Simulation summary

r2SCAN run on Ni2PtFe [#47], under biaxial strain of +1.6% in the (001) plane finished: mean density of states in a window of roughly ±0.2 eV centred on EF = 0.821 states/eV per atom, Fermi-surface average of vF = 3.248 10⁵ m/s, spin polarization near the Fermi level = -63.44 %, largest atomic spin magnetic moment = 3.171 μ_B
PBEsol run on VTaSe5 [#107], lattice fixed to that of TaNbSe5 finished: mean density of states in a window of roughly ±0.2 eV centred on EF = 0.603 states/eV per atom, spin polarization near the Fermi level = 38.99 %, largest atomic spin magnetic moment = 0.939 μ_B
LDA run on Ag3SBr [#146] (remark: doubtful) finished: harmonic average of the effective mass of holes over crystal directions = 0.960 m₀
HSE06@PBE run on CdMgTe2 [#115], uniaxially strained by -0.8% along [001] finished: calculated energy band gap = 2.10 eV
PBEsol run on MoCoSr2O6 [#225], at 2 GPa (remark: doubtful) finished: volume per atom = 11.8 Å³ per atom
PBEsol run on MoW2Si6 [#21], under biaxial strain of +0.8% in the (100) plane finished: calculated energy band gap = 0.00 eV
r2SCAN run on Hf6CN5 [#164] finished: calculated energy band gap = 0.00 eV
PET-OMat-S (machine-learned potential) run on Cu2AgCo [#123], at 2.5 GPa finished: volume per atom = 12.9 Å³ per atom
LDA run on wurtzite AlN [P63mc], on the lattice of GaN finished: modulus of rigidity (Hill average) = 120.5 GPa, Young's modulus (Voigt–Reuss–Hill average) = 286.9 GPa, second-order elastic constant C11 = 336.9 GPa, second-order elastic constant C12 = 88.21 GPa, second-order elastic constant C13 = 53.82 GPa [experimental value: unstrained AlN (P63mc): shear modulus = 131 GPa (ceramic, average over several tests, plate impact tests), Young's modulus = 345 GPa (bulk value), C12 = 140 GPa; unstrained AlN (wurtzite, P63mc): C11 = 411 GPa (single crystal, Brillouin scattering), C13 = 100 GPa (300 K)]
PBEsol run on TaMnC2 [#38], lattice fixed to that of MnVC2 finished: average nearest-neighbor distance = 1.804 Å, average distance from the Ta site to its 15 nearest neighbors = 2.407 Å
PBEsol run on Fe8WHf3 [#156] finished: calculated energy band gap = 0.00 eV
PET-OMat-S (machine-learned potential) run on rutile IrO2, under biaxial strain of -0.75% in the (001) plane finished: volume per atom = 10.9 Å³ per atom [experimental value: unstrained IrO2 (P42/mnm): volume = 10.68 Å³/atom (diffraction)]
MACE-MPA-0 (machine-learned potential) run on Ge3S2Se [#71] finished: volume per atom = 21.1 Å³ per atom
MACE-MPA-0 (machine-learned potential) run on ZrGa2CaO6 [#155] finished: wavenumber of the lowest-lying optical phonon at the Brillouin zone centre (negative if imaginary) = -245.3 cm-1
PBE run on CuAu-ordered Ga2AsSb, uniaxially strained by +4.5% along [001] finished: unit-cell edge length a = 4.178 Å, cell length c = 6.248 Å, mass per unit volume = 5.119 g/cm³, average nearest-neighbor distance = 2.579 Å, shortest Sb–X distance (X in the first shell) = 2.671 Å, maximum distance from Sb to its first-shell neighbors = 2.671 Å
r2SCAN run on cubic Laves phase BiAu2 finished: mass per unit volume = 15.48 g/cm³, average nearest-neighbor distance = 3.002 Å, unit-cell edge length a = 8.028 Å, average distance from the Bi site to its 16 nearest neighbors = 3.365 Å [experimental value: density = 15.891 g/cm³ (maldonite (Cu2Mg type), 298 K, X-ray diffraction), a = 7.958 Å]
GFN1-xTB (tight binding) run on B3SbN2As2 [#156] finished: mean density of states in a window of roughly ±0.2 eV centred on EF = 0.178 states/eV per atom, modulus of rigidity (Hill average) = 35.95 GPa, Young's modulus (Voigt–Reuss–Hill average) = 98.94 GPa, second-order elastic constant C11 = 254.1 GPa, second-order elastic constant C12 = 145.1 GPa, second-order elastic constant C13 = 50.18 GPa
PBE run on Al5Mo [#182] finished: mean density of states in a window of roughly ±0.4 eV centred on EF = 0.198 states/eV per atom, modulus of rigidity (Hill average) = 95.84 GPa, Young's modulus (Voigt–Reuss–Hill average) = 227.2 GPa, second-order elastic constant C11 = 234.0 GPa, second-order elastic constant C12 = 58.51 GPa, second-order elastic constant C13 = 57.38 GPa
PBEsol run on Ni2Co5SiGe3 [#187], at 9 GPa finished: mean density of states in a window of roughly ±0.4 eV centred on EF = 0.845 states/eV per atom, spin polarization near the Fermi level = -22.05 %, largest atomic spin magnetic moment = 0.741 μ_B
SevenNet-l3i5 (machine-learned potential) run on ZnCd5SSe5 [#6], uniaxially strained by +2.4% along [010] finished: strain energy per atom = 2.109 meV per atom, σ_uniaxial (tensile > 0) = 0.987 GPa
PBEsol run on antifluorite SnMg2 finished: compression modulus = 44 GPa [experimental value: bulk modulus = 41.3 GPa (single crystal, from measured single-crystal elastic constants)]
r2SCAN+rVV10 run on SnAs [#160], lattice fixed to that of BiAs finished: mean density of states in a window of roughly ±0.2 eV centred on EF = 0.476 states/eV per atom, Fermi-surface average of vF = 9.113 10⁵ m/s
PBEsol run on NaCl-type InAs finished: second-order elastic constant C44 = 16.43 GPa, Hill-averaged Poisson ratio = 0.326, polycrystalline P-wave velocity = 3.977 km s⁻¹, aggregate shear-wave velocity VS = 2.020 km s⁻¹, elastic-constant Debye temperature TD = 238.4 K [experimental value: InAs (F-43m): Poisson's ratio = 0.282 (isotropic average of measured elastic constants), longitudinal speed of sound = 4.2 km/s, transverse speed of sound = 2.35 km/s; InAs (sphalerite, F-43m): Debye temperature = 249 K]
PBEsol+D3(BJ) run on Mg6SSe3Te2 [#156] (remark: doubtful: it includes the strain energy of another functional's geometry) finished: E_form = -1.06 eV atom⁻¹